First-principles data

amorphous InGaZnO4 (a-InGaZnO4), O atom (bonded to 2 In and 2 Zn; 3.35 Å from the defect) at an O vacancy holding one H (charge +1; as H on metal; the missing O was bonded to 1 In, 1 Ga and 1 Zn; nearest metals Ga at 1.8 Å, Zn at 2.1 Å, In at 2.4 Å, Zn at 3.0 Å and Ga at 3.5 Å) | r2SCAN (remark: not checked against measurements; a learned potential made the glass; includes a lasting rearrangement of the glass; without the cell's charged background, about 0.2 eV higher per unit of positive charge; with the core hole its sign may differ) | initial-state O 1s core-level shift (CLS) from the mean O binding energy in the defect-free film: 0.47 eV | O 1s BE shift (initial state only, same atom, defective minus pristine): 0.03 eV
HfI4 adsorbed on dehydrated a-SiO2 with strained, exposed Si sites and a free OH density of 1.4 nm⁻², associative (non-dissociative) adsorption at 0.69 nm⁻² | HSE06-D3//r2SCAN+rVV10 (remark: the same calculation in r2SCAN+rVV10 missed its lab check; one small patch, and a learned potential made the glass; the surface is metastable, as it has a lower form; at best metastable, as a reacted form is lower in r2SCAN+rVV10) | E_ad (negative values indicate attraction to the surface): -1.52 eV
dissociation of adsorbed CNH2 into adsorbed CNH and H on the Ni/Si-terminated NiSi(111) surface | RPBE//rev-vdW-DF2 | activation energy (E_a) relative to the adsorbed reactant state: 0.84 eV
clean GaAs(001)-β2(2×4), reaction AsH3(g) → AsH2* + H* (dissociative adsorption; AsH2 goes to the Ga atom and H to the As atom) at a threefold atom at the trench's edge and the dimer atom that it bears (bare Ga and bare As), lateral cell area of 2.55 nm² | rev-vdW-DF2//r2SCAN+rVV10 (remark: r2SCAN+rVV10 missed its lab check on barriers) | barrier height referenced to the adsorbed state: 1.01 eV | relative energy of the transition state (zero = separated reactants): 0.50 eV | reverse reaction barrier: 1.25 eV
Zr2NiP2 (P63/mmc), crystal structure from r2SCAN | PBEsol | G/A (ballistic) across (0001): 0.165 ×10¹⁵ S/m² | G/A (ballistic) across (10-10): 0.172 ×10¹⁵ S/m² | G/A (ballistic) across (11-20): 0.170 ×10¹⁵ S/m² | G/A (ballistic) across (10-11): 0.173 ×10¹⁵ S/m²
the reaction C2H2* → CHC* + H* on Mo(321) | optB88-vdW//rev-vdW-DF2 (remark: not checked against measurements) | reaction energy with each species adsorbed separately: -0.28 eV
C49 ZrSi2 | RPBE | length of lattice vector a: 3.7237 Å | cell parameter along the b axis: 14.9014 Å | unit-cell parameter c: 3.696 Å [measured: a = 3.697, b = 14.74, c = 3.666 Å (powder, Debye-Scherrer X-ray diffraction, on the paper's own axes)]
H atom transfer from adsorbed HCO to the Al-terminated θ-CuAl2(001) surface, leaving CO* | r2SCAN+rVV10//rev-vdW-DF2 (remark: the same calculation in rev-vdW-DF2 missed its lab check) | activation energy (E_a) relative to the adsorbed reactant state: 1.75 eV
F-covered monoclinic HfO2(-111), 18.3 F atoms/nm², ligand transfer F* + SiCl3(CH3) → Cl* + SiFCl2(CH3), which hands Cl to a top Hf atom (originally bonded to 5 F and 3 O), A = 1.31 nm² per surface cell | ωB97M-V//r2SCAN+rVV10 (remark: not checked against measurements; the product has a lower form; the starting site has a lower form; the surface is metastable, as it has a lower form) | overall reaction energy, separated reactants to separated products: 0.72 eV | desorption energy of the volatile product: 1.10 eV
alpha-Al2O3, bromine substitutional on oxygen (BrO), spin magnetic moments of 1 and 0 μB in charge states +2 and +1, respectively, metastable in charge state +2 | HSE06 (remark: one charge is never the lowest (negative U); from an extrapolated curve; such values missed their lab check) | reorganization energy in charge state +2, from the optimized geometry of charge state +1: 1.05 eV | Huang–Rhys factor for lattice relaxation after the charge-state change +1 → +2, evaluated in charge state +2: 27
transition state for the gas-phase protolysis reaction SiHCl3 + H2O2 → SiHCl2OOH + HCl, on the singlet surface | ωB97X-D3(BJ) | absolute value of the imaginary frequency: 515 1/cm | sum of Hirshfeld charges on the atoms of the first reactant: -0.15 e
Rb3Cu8Se6 (C2/m), r2SCAN structure, axes b < c < a | HSE06 | ρ_0λ from the directionally averaged conductivity in the constant-mean-free-path approximation: 54.6 ×10⁻¹⁶ Ω m²